First-principles data

V3Al [Cmmm] by LDA (VWN) -> calculated E_gap 0.00 eV; vs experiment: V3Al (A15, Pm-3n): band gap = 0 eV (a metal, no gap)
V₃Mo [Fm3̄m] by DFT-HSE06 -> calculated E_gap 0.00 eV
InAlN2 [I-42d], -0.5% uniaxial strain along [001] by DFT-PBEsol -> calculated E_gap 1.33 eV; vs experiment: Al0.5In0.5N (alloy, wurtzite, P63mc): optical gap = 2.56 eV (film, sputtered on sapphire, degenerate n-type 10^20-10^21 cm-3, Burstein-Moss shifted)
MoCu₄ [I4/m] by DFT-HSE06 -> calculated E_gap 0.00 eV
MgZnO₂ [P4/nmm], under 2 GPa pressure by WC -> calculated E_gap 2.04 eV; vs experiment: MgZnO2 (alloy, P63mc): band gap = 4.5 eV (film)
KIrS2 [R3m], +3% uniaxial strain along [0001], other dimensions held by DFT-r2SCAN -> calculated E_gap 1.46 eV
3R-MoSSe [R3m], under biaxial strain of -1.5% in the (0001) plane by HSE06+D3(BJ) -> calculated E_gap 1.42 eV; vs experiment: MoSSe (Janus 1H monolayer, P3m1): optical gap = 1.75 eV (monolayer, 77 K, photoluminescence)
Ta₂Ru [I4/mcm] by SCAN -> calculated E_gap 0.00 eV
TlGaSSe [P6₃mc], (0001) in-plane biaxial strain of +3.6%, no out-of-plane cell relaxation by HSE06+D3(BJ) -> calculated E_gap 0.48 eV
In2SnTe5 [P1] by DFT-r2SCAN -> calculated E_gap 0.70 eV
ScPt₆Cu [P4/mmm] by DFT-HSE06 -> calculated E_gap 0.00 eV
ScSbO₄ [Cmmm], (010) in-plane biaxial strain of -3%, no out-of-plane cell relaxation by r²SCAN0 -> calculated E_gap 5.26 eV
BaMoSe₄ [I4₁/a] by DFT-r2SCAN -> calculated E_gap 0.80 eV
Ca2Y2AgAuSe2Te4 [Amm2], on the lattice of Sr2Y2AgAuSe2Te4 by DFT-r2SCAN -> calculated E_gap 1.26 eV
Al₄P₂AsSb [Amm2], under biaxial strain of -1.5% in the (001) plane by HSE12 -> calculated E_gap 1.06 eV
Al₂Sn₄O₁₁ [P1̄] by DD-r²SCANH -> calculated E_gap 4.49 eV
LuGaB₂O₆ [R3̄] by HSEsol -> calculated E_gap 6.72 eV
NiGaAs [P4/nmm] by DFT-r2SCAN -> calculated E_gap 0.00 eV
Hg2Zn3SeTe4 [R3m] by BEEF-vdW -> calculated E_gap 0.00 eV
La6Cd3In [Pmm2] by DFT-HSE06 -> calculated E_gap 0.00 eV
In₅GaAl₂O₁₂ [P1], under biaxial strain of +3% in the (100) plane by DFT-HSE06 -> calculated E_gap 3.12 eV
GaTaO4 [I41md] by HLE17 -> calculated E_gap 2.66 eV; vs experiment: GaTaO4 (P2/c): band gap = 4.61 eV (powder, diffuse reflectance)
AgIn2Sn [Cm] by HISS -> calculated E_gap 0.00 eV
SrMgNBr [R3̄m] by DFT-r2SCAN -> calculated E_gap 2.60 eV